DFT (PBEsol) gives TiZrO₄ (space group P-4m2, no. 115) (at 10 GPa) a calculated direct band gap of 2.467 eV. In the lab, TiZrO4 (alloy, Pbcn) at ambient pressure shows a band gap of 3.65 eV (diffuse reflectance at room temperature).

r2SCAN meta-GGA predicts that Ga₂O₃ (space group R3m, no. 160) (lattice fixed to that of Al₂O₃) has a calculated direct band gap of 3.903 eV. When unstrained Ga2O3 (β, monoclinic, C2/m) is measured, the smallest direct gap is 4.76 eV.

HSE06 hybrid DFT gives RbO₄Cl (space group F-43m, no. 216) a calculated direct band gap of 6.927 eV.

HSE06@PBE gives a 2D form of SnS₂ (isotropic in-plane strain of +1.5%) a calculated direct band gap of 2.697 eV.

DFT-LDA gives InAlN2 (space group P3m1) (+3% uniaxial strain along [0001], other dimensions held) a calculated direct band gap of 0.493 eV. Experiment gives Al0.5In0.5N (alloy, wurtzite, P63mc) an optical gap of 2.56 eV (film, sputtered on sapphire, degenerate n-type 10^20-10^21 cm-3, Burstein-Moss shifted).

PBEsol+D3(BJ) predicts that rutile GeO₂ has a calculated direct band gap of 1.641 eV. When GeO2 (P42/mnm) is measured, the band gap is 4.68 eV (rutile).

HSE06 hybrid DFT gives half-Heusler FeTaSb (space group F-43m, no. 216) a calculated direct band gap of 2.385 eV.

GW (G0W0@PBE) predicts that Ge₃SiO₈ (space group P2/m, no. 10) has a calculated direct band gap of 4.327 eV.

vdW-DF-C09 predicts that Ba2SnTiO6 (space group Fm-3m) (+2% biaxial strain in the (001) plane) has a calculated direct band gap of 2.483 eV.

DFT-LDA predicts that a 2D form of Zr₃HfSe₆S₂ has a calculated direct band gap of 0.319 eV.

HSE06 hybrid DFT gives Cd2AsI (space group P3m1) a calculated direct band gap of 0.526 eV.

DFT (PBEsol) predicts that InGa2BN4 (space group Cm) (at 10 GPa) has a calculated direct band gap of 1.217 eV.

HSE06 hybrid DFT gives PbTiBa₂O₆ (space group Fm-3m, no. 225) a calculated direct band gap of 3.001 eV.

DFT (PBEsol) predicts that KCl has a calculated direct band gap of 4.898 eV. When it is measured, the band gap is 8.5 eV (NaCl type).

r2SCAN+rVV10 gives rock-salt LaN (uniaxial strain ∥ [001]: +1.2%) (remark: doubtful: the k-points may have missed a band edge, or a crossing of bands) a calculated direct band gap of 0.387 eV.

rev-vdW-DF2 gives SnGe₄STe₄ (space group R3m, no. 160) (uniaxial strain ∥ [11-20]: +1%) a calculated direct band gap of 0.598 eV.

DFT (PBEsol) gives Sn₂ScKO₆ (space group P4/mmm, no. 123) a calculated direct band gap of 2.259 eV.

DFT (PBE) gives SiGe (space group Cm, no. 8) (+0.8% biaxial strain parallel to (001)) a calculated direct band gap of 0.586 eV.

DFT (PBE) predicts that SnCSi₂O₈ (space group C2, no. 5) (at 2 GPa) has a calculated direct band gap of 2.939 eV.

GW (G0W0@PBE) predicts that 2H-WTe₂ has a calculated direct band gap of 1.302 eV.

HSE06 hybrid DFT predicts that TiHf₂GeO₈ (space group P2/m, no. 10) (lattice fixed to that of Hf₂SnGeO₈) has a calculated direct band gap of 3.659 eV.

HSE06@PBE predicts that CdPbSe₂ (space group R3m, no. 160) (at 2 GPa) has a calculated direct band gap of 2.131 eV.

PBE+D3(BJ) gives LaOBiS₂ (space group P4/nmm, no. 129) (uniaxial strain ∥ [110]: -0.75%) a calculated direct band gap of 0.885 eV. Experimentally, unstrained LaOBiS2 (tetragonal layered, CeOBiS2 type, P4/nmm) has a band gap of 1.0 eV (powder, diffuse reflectance).

HSE06@PBE predicts that Cd₂SSe (space group P3m1, no. 156) (at 1.5 GPa) has a calculated direct band gap of 1.670 eV.